Calculated properties

crystal & space group & method & result & experiment \\
\hline
B$_2$NTi$_2$ & R-3m, no. 166 & DFT (PBE) & formation energy per atom -1.3 eV atom⁻¹ & - \\
HgF2 & Fm-3m & r2SCAN meta-GGA & shear modulus G 19 GPa; modulus of elasticity 53 GPa & - \\
C$_{14}$Ni$_3$Te$_6$ & P-3, no. 147 & r2SCAN+rVV10 & calculated density 5.06 g cm⁻³; energy above the convex hull of competing phases 38 meV/atom; atomisation energy per atom 6.04 eV atom⁻¹; N(E$_F$) 0.21 per eV per atom & - \\
NaGdS2 & R-3m & r2SCAN+rVV10 & total magnetic moment per atom 0.0 Bohr magnetons per atom & saturation moment per atom = 1.8 μB (powder, 0.5 K, SQUID magnetometry) \\